Computed values

According to r²SCAN, wurtzite SiGe (space group P6₃mc) (+1.5% biaxial strain in the (0001) plane) has an a of 3.972 Å, a cell parameter along the c axis of 6.443 Å, a density ρ of 3.799 g cm⁻³, a mean nearest-neighbour distance of 2.424 Å, a shortest Ge–neighbor distance in the first coordination shell of 2.424 Å and a largest Ge–ligand distance in the first coordination shell of 2.428 Å.

According to GGA-PBE, Pt₂Pd₂Fe₃Mn (space group P4mm) (-3.6% uniaxial strain along [001], other dimensions held) has a net magnetization of 1.75 μB per atom.

At the PET-MAD-S 1.6 (machine-learned potential) level, WSnTe₄ (space group P-6m2) (remark: doubtful: it includes the strain energy of another functional's geometry) shows a ΔH_f of 0.08 eV/atom.

At the RPBE level, CdMn (space group Pm-3m) (remark: not the ground state) shows a ΔH_f of 0.23 eV/atom.

According to PBE+D3(BJ), TaMoS3Te (space group P3m1) has a ΔH_f of -0.80 eV/atom.

According to AM05, wurtzite InP (space group P63mc) has a volume per atom of 25.9 Å^3/atom. Experimentally, InP (F-43m) has a volume of 25.41 Å³/atom (diffraction).

According to rev-vdW-DF2, WSnS₂Se₂ (space group P2/m) has a D(E) averaged from about 0.2 eV below to about 0.2 eV above E_F of 0.398 states/eV per atom.

At the SevenNet-0 (machine-learned potential) level, LiHO (space group Pmc2₁) shows a volume per atom of 8.3 Å^3/atom. As measured, LiHO (P4/nmm) has a volume of 9.08 Å³/atom (diffraction).